How well do first-principles methods describe C2H4AgN5O5 (Cc)?

### Volume
| source | value | notes |
|---|---|---|
| r2SCAN+rVV10 | 9.69 Å³/atom | calculated |
| measured | 10.25 Å³/atom | 298 K, diffraction |